Formula	Symmetry	Theory	Formation energy from the elements [eV per atom]	observed
Na3Ca4N9F8	C2/m, monoclinic	r2SCANh	-2.15	-
VLaSrO5	P21/c, monoclinic	r2SCAN	-3.29	-
Cu6NaKS4	P-3m1, trigonal	r2SCAN+rVV10	-0.51	-
Au2SbAsTe2	P1, triclinic	r2SCAN+rVV10	-0.07	-
BaMg2BiSb	P2/m	r2SCAN	-0.88	-
Ti2HfO6	P42/mnm, tetragonal	r2SCAN	-3.44	-
Al2MgGeAs4	I-4, tetragonal	r2SCAN+rVV10	-0.45	-
As4S4	P21/c, monoclinic	HSE06+D3	-0.11	formation enthalpy = -30.9 kJ/mol for AsS (realgar, 298.15 K)
Nb2CaO6	C2/m, monoclinic	r2SCAN	-3.12	Nb2CaO6 (Pbcn): formation enthalpy = -2664 kJ/mol (powder, 298.15 K)
Sn3PbTe4	Pm-3m, cubic	r2SCAN+rVV10	-0.33	-
Ga4ZnAs4S	Cm, monoclinic	r2SCAN	-0.52	-
LiPbAt3	P3m1	r2SCAN+rVV10	-0.76	-